{"compound": "LiNbO3-type ZnSnO3", "space_group": "R3c", "method": "DD-RSH-CAM", "computed largest gap near EF [eV]": 4.536, "computed HOMO-LUMO energy gap ΔEHL [eV]": 4.536, "observed": "band gap = 3.4 eV"}
{"compound": "chalcopyrite AgAlS2", "method": "TM", "computed largest gap near EF [eV]": 2.099, "computed HOMO-LUMO energy gap ΔEHL [eV]": 2.099, "observed": "band gap = 3.19 eV (single crystal, 300 K, thermoreflectance)"}
{"compound": "AcFeH6Na", "space_group": "P3m1", "system": "neutral hydrogen vacancy (site 2 of 2), calculated in a cell of 27 atoms", "method": "HLE17", "remark": "doubtful", "computed largest gap near EF [eV]": 0.582}
{"compound": "I6K2ScTl", "space_group": "R3", "system": "iodine-site selenium (site 2 of 2), substituted fraction x = 1/24", "method": "DFT-PBEsol", "computed largest gap near EF [eV]": 1.375, "computed HOMO-LUMO energy gap ΔEHL [eV]": 0.331}